Simulation summary

## ordered Cd0.2Hg0.4Zn0.4Te (space group Imm2), V_{Te}⁰ (next to 4 Zn), supercell size: 30 atoms
r2SCAN results
calculated largest spacing between adjacent energy levels near the Fermi level: 0.918 eV
calculated HOMO-LUMO gap: 0.918 eV

## ordered Cd0.5Zn0.5O (space group P3m1), V_{Zn}⁰ (site 2 of 2), supercell size: 32 atoms
HSE06 results
calculated largest spacing between adjacent energy levels near the Fermi level: 0.707 eV
calculated HOMO-LUMO gap: 0.062 eV
total spin magnetic moment of the cell: 1.999 Bohr magnetons
largest on-site spin moment: 0.471 Bohr magnetons

## AlAs, V_{Al}⁰, supercell size: 32 atoms
r2SCAN0 results
remark: doubtful: the moment doesn't fit the electron count, so bands are partly filled on this k-mesh
calculated largest spacing between adjacent energy levels near the Fermi level: 1.664 eV
calculated HOMO-LUMO gap: 0.000 eV
total spin magnetic moment of the cell: 0.750 Bohr magnetons
largest on-site spin moment: 0.091 Bohr magnetons
measured: undoped AlAs (F-43m): band gap = 2.16 eV (298 K)

## GaAlO3 (space group Cc)
HSE06@PBE results
calculated largest spacing between adjacent energy levels near the Fermi level: 5.230 eV
calculated HOMO-LUMO gap: 5.230 eV
measured: GaAlO3 (alloy, R-3c): band gap = 6.45 eV (film, XPS energy-loss onset)